First-principles data

| crystal | space group | case | experimental value | functional | remark | highest phonon wavenumber at q = 0 (without LO–TO splitting) [1/cm] |
|---|---|---|---|---|---|---|
| CuCd2GaS4 | #82 | - | - | PET-OMAD-S (machine-learned potential) | without LO-TO splitting | 338 |
| CuPdZnGa | #216 | - | - | PBEsol | without LO-TO splitting | 186 |
| Zr3SiSe | #63 | +2.4% (001) biaxial strain | - | MACE-MPA-0 (machine-learned potential) | without LO-TO splitting | 313 |
| CoGe | #62 | biaxially strained by -3% in the (010) plane, cell otherwise fixed | - | PBEsol | without LO-TO splitting | 346 |
| CsF2 | #139 | under +3.6% shear between [110] and [001] | - | r2SCAN | doubtful: the cell may not be fully relaxed; without LO-TO splitting | 322 |
| ordered Mg0.5Cd0.5S | #166 | - | - | PBEsol | without LO-TO splitting | 388 |
| ordered MoS0.5Te1.5 | #164 | -2% (0001) biaxial strain | - | r2SCAN+rVV10 | without LO-TO splitting | 410 |
| GaAl2N3 | P3m1 | at 4.5 GPa | - | PBEsol | without LO-TO splitting | 793 |
| Rh2Sn3Pb | Fmm2 | at 12 GPa | - | r2SCAN | without LO-TO splitting | 260 |
| Ta2VCo2Cu | C2/m | - | - | PBEsol | without LO-TO splitting | 374 |
| Cd2BeSSe2 | #156 | - | - | PBEsol | without LO-TO splitting | 584 |
| ordered AlP0.6As0.4 | #160 | - | - | r2SCAN | without LO-TO splitting | 471 |
| CaMg2P2 | #164 | - | - | PBEsol | without LO-TO splitting | 328 |
| TaPt | Pmma | - | - | EAM (force field) | doubtful: it relaxed to a cell whose proportions differ from the given one's by over 8%; without LO-TO splitting | 160 |
| In2CS | P-4m2 | - | - | r2SCAN | without LO-TO splitting | 567 |
| scheelite-type ZrGeO4 | - | -1.5% (001) biaxial strain | unstrained ZrGeO4 (I41/a): highest zone-centre phonon = 802 cm⁻¹ (powder, Raman spectroscopy) | PET-MAD-S 1.6 (machine-learned potential) | without LO-TO splitting | 811 |